1. WC (space group P4/nmm): MACE-MPA-0 (machine-learned potential) volume 10.4 Å³ per atom [experimental value: WC (P-6m2): volume 10.38 Å³/atom (diffraction)]
2. AgKC2N2 (space group R-3m): DFT (PBEsol) volume 23.0 Å³ per atom [experimental value: AgKC2N2 (P-31c): volume 23.02 Å³/atom (diffraction)]